P6/mmm YGa2(11-20) on P63mc PbI2(0001) [4H polytype]; r²SCAN+rVV10; shortest interfacial contact distance: 3.29 Å; interface dipole: 0.361 eV
interface of β-Al$_{1.25}$In$_{0.5}$Ga$_{0.25}$O$_3$ with β-Al$_{0.5}$Ga$_{1.5}$O$_3$, coherently strained to (010)-oriented β-AlGaO$_3$; a dielectric-dependent hybrid+SOC (remark: this method failed a lab check: barrier for holes); E$_v$(β-Al$_{1.25}$In$_{0.5}$Ga$_{0.25}$O$_3$) - E$_v$(β-Al$_{0.5}$Ga$_{1.5}$O$_3$): -0.223 eV
CaF$_2$(110) (Fm$\bar{3}$m)/La$_2$Si$_2$O$_7$(011) (P2$_1$/c) stack; r²SCAN+rVV10; interfacial work of separation: 1.33 J/m2; shortest interfacial contact distance: 2.24 Å; interface dipole: 0.726 eV
W(110)/ThO$_2$(110) interface; r²SCAN+rVV10 with HSE06 band edges; barrier height Φ$_{Bn}$: 2.15 eV
Fm-3m TiN(100) on Fddd TiSi2(111); r²SCAN+rVV10; interfacial work of separation: 1.23 J/m2; shortest interfacial contact distance: 1.82 Å; work function difference (TiN minus TiSi$_2$): -1.73 eV
Ag(111) (Fm$\bar{3}$m)/K$_2$Pt(110) (Fm$\bar{3}$m) stack, coincidence cell 2; r²SCAN+rVV10 (remark: this method failed a lab check: work of separation); interfacial work of separation: 1.11 J/m2
PbZrO3/LaInO3 on LaInO3(001); a dielectric-dependent hybrid+SOC; E$_v$(PbZrO$_3$) - E$_v$(LaInO$_3$): 0.659 eV; computed band gap of PbZrO$_3$: 3.54 eV; computed band gap of LaInO$_3$: 4.78 eV
monolayer WSSe (S side down) in contact with TiSe$_2$; r²SCAN+rVV10 with HSE06 band edges (remark: this method failed a lab check: a barrier's change between two contacts, against spectra); barrier height Φ$_{Bn}$: 1.37 eV; barrier height Φ$_{Bp}$: 0.558 eV
I4/mmm La2BiO2(101) on R-3m PtCoO2(0001); r²SCAN+rVV10; interfacial work of separation: 3.07 J/m2; shortest interfacial contact distance: 2.20 Å; work function difference (La$_2$BiO$_2$ minus PtCoO$_2$): -2.02 eV
CdPSe3 on GeSe; r²SCAN+rVV10 with HSE06 band edges (remark: this method failed a lab check: barrier for holes); E$_v$(GeSe) - E$_v$(CdPSe$_3$): 1.22 eV
Fddd Sc2S3(001) on Ia-3 Dy2O3(110); r²SCAN+rVV10 with HSE06 band edges (remark: 4f levels left out); E$_v$(Sc$_2$S$_3$) - E$_v$(Dy$_2$O$_3$): 1.57 eV; E$_c$(Sc$_2$S$_3$) - E$_c$(Dy$_2$O$_3$): -1.99 eV
Fm-3m TbAs(100) on Fm-3m PaAs(100), fit 2; r²SCAN+rVV10; interfacial work of separation: 1.06 J/m2; shortest interfacial contact distance: 2.94 Å; work function difference (TbAs minus PaAs): 0.664 eV
Ca$_6$Sn$_2$O in Fm$\bar{3}$m; DFT-r2SCAN; E$_{form}$: -1.23 eV/atom
I41/amd YSi2(001) on P3m1 CuScS2(11-20); r²SCAN+rVV10 (remark: this method failed a lab check: work of separation); interfacial work of separation: 1.15 J/m2
Ag/In$_2$AsP(110) stack; r²SCAN with HSE06 band edges (remark: this method failed a lab check: a barrier's change between two contacts on one III–V crystal; this method failed a lab check: a barrier's change between two nitrides or other such compounds on Si or Ge); barrier height Φ$_{Bn}$: 0.0791 eV; barrier height Φ$_{Bp}$: 0.672 eV
Au(111) (Fm$\bar{3}$m)/Th$_3$N$_4$(0001) (R$\bar{3}$m) stack; r²SCAN+rVV10; shortest interfacial contact distance: 2.30 Å; interface dipole: 1.31 eV
AuBe5-type ZrNi5 in F-43m; DFT-r2SCAN; largest local moment: 0.70 μB; μ$_{0M}$: 0.25 T; absolute spin polarisation at the Fermi level: 61 %; energy change from FM to the most stable non-FM ordering: 63 meV per magnetic atom
YGa$_2$(10$\bar{1}$1) (P6/mmm)/MgAs$_4$(101) (P4$_1$2$_1$2) stack; r²SCAN+rVV10; shortest interfacial contact distance: 2.39 Å; interface dipole: -0.138 eV
NbB$_2$/AlAs(110) stack; DFT-r2SCAN; interface energy: 1.40 J/m2
interface of AlP with GaP, coherently strained to (001)-oriented Al$_{0.125}$Ga$_{0.875}$P; HSE06+SOC; E$_c$(GaP) - E$_c$(AlP): 0.601 eV; E$_v$(AlP) - E$_v$(GaP): -0.603 eV; computed band gap of AlP: 2.21 eV; computed band gap of GaP: 2.21 eV [experimental value: the interface of AlP with GaP (zincblende): valence band offset = 0.55 eV (GaP's edge is the higher)]
C2 Ni5Ge3(001) on F-43m AlP(110); r²SCAN+rVV10; shortest interfacial contact distance: 2.14 Å; interface dipole: -0.121 eV
BaSe$_3$(001) (P$\bar{4}$2$_1$m)/La$_2$Zr$_2$O$_7$(110) (Fd$\bar{3}$m) stack; r²SCAN+rVV10; interfacial work of separation: 0.346 J/m2; shortest interfacial contact distance: 2.45 Å; interface dipole: 0.993 eV
Ti(0001) (P6$_3$/mmc)/LaPb$_3$(100) (Pm$\bar{3}$m) stack; r²SCAN+rVV10; interfacial work of separation: 2.63 J/m2; shortest interfacial contact distance: 2.82 Å; work function difference (Ti minus LaPb$_3$): 0.575 eV
D022 NbAl$_3$; DFT-r2SCAN; E$_{form}$: -0.48 eV/atom
monolayer ZrSe$_2$ in contact with TaN(100); r²SCAN+rVV10; work per unit area to rigidly separate the interface: 1.64 J/m2; sheet-to-surface distance: 2.66 Å; contact work function: 3.15 eV; vacuum-level shift ΔE$_{vac}$ upon sheet adsorption: 1.84 eV
ScS(100) (Fm$\bar{3}$m)/BiVO$_4$(010) (C2/c) stack; r²SCAN+rVV10 (remark: this method failed a lab check: work of separation); interfacial work of separation: 1.74 J/m2
Nb$_3$B$_4$(001) (Immm) contact to TaRuSb(110) (F$\bar{4}$3m); r²SCAN+rVV10 with HSE06 band edges (remark: this method failed a lab check: a barrier's change between two metals on one substrate); barrier height Φ$_{Bn}$: 0.737 eV; barrier height Φ$_{Bp}$: 0.509 eV
R-3m HgIn(10-14) on P63/mmc Sm(0001), fit 2; r²SCAN+rVV10; interfacial work of separation: 2.24 J/m2; shortest interfacial contact distance: 3.12 Å; work function difference (HgIn minus Sm): 0.820 eV
MoP(0001) (P$\bar{6}$m2) contact to KCuO$_2$(110) (Cmcm); r²SCAN+rVV10 with HSE06 band edges (remark: this method failed a lab check: a barrier's change between two metals on one substrate); barrier height Φ$_{Bn}$: 0.483 eV; barrier height Φ$_{Bp}$: 2.46 eV
Al0.1875Ga0.8125N/In0.25Al0.125Ga0.625N on Al0.1875Ga0.8125N(0001); HSE06+SOC (remark: this method failed a lab check: barrier for holes); E$_v$(Al$_{0.1875}$Ga$_{0.8125}$N) - E$_v$(In$_{0.25}$Al$_{0.125}$Ga$_{0.625}$N): -0.389 eV
Ni$_2$Ge(001) (Pnma)/Sc$_2$O$_2$S(0001) (P6$_3$/mmc) stack; r²SCAN+rVV10 (remark: this method failed a lab check: work of separation); interfacial work of separation: 1.29 J/m2
BaZnAsF in P4/nmm; DFT-r2SCAN; incompressibility: 55 GPa [experimental value: bulk modulus = 56 GPa (powder, synchrotron XRD in a diamond anvil cell to 17.5 GPa)]